Simulation summary

HNaS (space group #87) (-1.2% biaxial strain in the (001) plane) was studied in DFT (PBEsol), where its V/N equals 16.2 A^3/atom.

Within PET-OMAD-S (machine-learned potential), NbRu2Ti (space group #123) (+1.2% shear strain between [100] and [001]) is found to have an E_strained − E_unstrained of 0.518 meV atom⁻¹ and a tangential stress of 0.932 GPa.

AgAlSnTe4 (space group I-4) was studied in WC (remark: doubtful: it includes the strain energy of another functional's geometry), where its ΔEf equals -0.19 eV/atom.

Within DFT (PBEsol), LiYSeTe (space group P3m1) (on the lattice of LiScSeTe) is found to have a calculated smallest direct gap of 1.999 eV.

Be5Co (space group #216) was studied in DFT (PBEsol), where its electronic density of states near the Fermi level (within about 0.2 eV) equals 0.456 states/eV per atom, its direction-averaged ωp equals 4.933 eV and its ⟨ρλ⟩ (orientational average) equals 8.537 10⁻¹⁶ Ω m².

GaLiS2 (space group #115) (on the lattice of LiInS2) was studied in HSE06 hybrid DFT, where its calculated band gap equals 2.65 eV. Experiment gives unstrained GaLiS2 (Pna21) a band gap of 3.93 eV (300 K, optical absorption).

NiAs-type STi (-0.8% biaxial strain in the (10-10) plane) was studied in HISS (remark: doubtful: the average over energy may be far from the value at the Fermi level itself, and can even change the other way), where its electronic density of states near the Fermi level (within about 0.2 eV) equals 0.315 states/eV per atom.

Within mBEEF, A15 AlMo3 (space group #223) is found to have a V/N of 14.9 A^3/atom.

ZrTiSe4 (space group P2/m) (-2% uniaxial strain along [010]) was studied in rVV10, where its a equals 6.136 Å, its lattice constant b equals 3.633 Å, its unit cell dimension c equals 6.451 Å, its ρ_calc equals 5.253 g cm⁻³, its average nearest-neighbour interatomic distance equals 2.621 Å and its distance from selenium to the closest atom in its first coordination shell equals 2.598 Å.

Within DFT (PBEsol), Ba2GeO6Si (space group #225) (remark: doubtful: the gap is so narrow that the bands may be inverted) is found to have an average electron effective mass of 0.10 m_0.

Within r²SCAN+rVV10, CoNi7 (space group #65) (remark: doubtful: the run may have ended in a false, metastable or unconverged electronic or spin state) is found to have a DOS spin polarization near EF of -66.68 % and a maximum site-projected spin moment of 2.063 Bohr magnetons.

HfLaNbO6 (space group #163) (+0.5% biaxial strain in the (0001) plane) was studied in r2SCAN meta-GGA (remark: without LO-TO splitting), where its highest-frequency Γ mode without LO–TO splitting equals 716 1/cm.

AuCaO2 (space group #12) was studied in DFT (PBEsol), where its ΔEf equals -1.61 eV/atom.

RuPtGa2 (space group Fm-3m) was studied in HSE06 hybrid DFT, where its calculated band gap equals 0.00 eV.

Within rVV10, Hf2S10Sn3 (space group #164) (+3.6% shear strain between [11-20] and [0001]) is found to have an E_strained − E_unstrained of 0.878 meV atom⁻¹ and a tangential stress of 0.334 GPa.

Within WC, Pb2Sn2SSe3 (space group Pmm2) (+1.5% uniaxial strain along [010]) is found to have an E_strained − E_unstrained of 2.539 meV atom⁻¹ and a uniaxial tensile stress (negative in compression) of 1.953 GPa.

Within r2SCAN meta-GGA, In2SSb (space group #123) is found to have a V/N of 25.3 A^3/atom.

HgSSeZn (space group #160) (-1% biaxial strain in the (0001) plane) was studied in HSE06 hybrid DFT, where its calculated smallest direct gap equals 0.628 eV.

AuPdSn4 (space group #123) was studied in DFT (PBEsol), where its electrical resistivity at 300 K equals 16.3 μΩ·cm.

Within DFT (PBEsol), ordered Mg0.25Hg0.75Te (space group #121) is found to have a V/N of 34.3 A^3/atom.

AuI7PbSn (space group #1) was studied in HSE06 hybrid DFT, where its calculated band gap equals 1.38 eV.

Al2InP3 (space group #156) was studied in HSE06 hybrid DFT, where its calculated band gap equals 1.97 eV.

Within DFT (PBEsol), AgPd3PtSr (space group #160) is found to have an electronic density of states near the Fermi level (within about 0.4 eV) of 0.604 states/eV per atom, a shear modulus (VRH average) of 46.93 GPa, a VRH Young's modulus of 125.7 GPa, a maximum zone-centre phonon frequency ω_max of the modelled cell of 264.7 1/cm, an energy relative to the composition-weighted average of SrPd4Ag and SrPt4Ag in their F-43m forms of -2.124 meV atom⁻¹ and a Poisson's ratio (Hill) of 0.339.

Within evGW0@r²SCAN, CaCu2S4Si (space group #121) (remark: doubtful: the k-mesh, or the interpolation on it, may be too coarse) is found to have a calculated band gap of 2.80 eV.